PBEsol gives ZrTiN2 (R-3m) (+1.6% biaxial strain in the (0001) plane) a volume per atom of 11 Å³/atom.
Experimentally, PbTiO3 (P4mm) has a volume of 12.67 Å³/atom (158 K, diffraction). LDA gives PbTiO3 (P4mm) a volume per atom of 12 Å³/atom.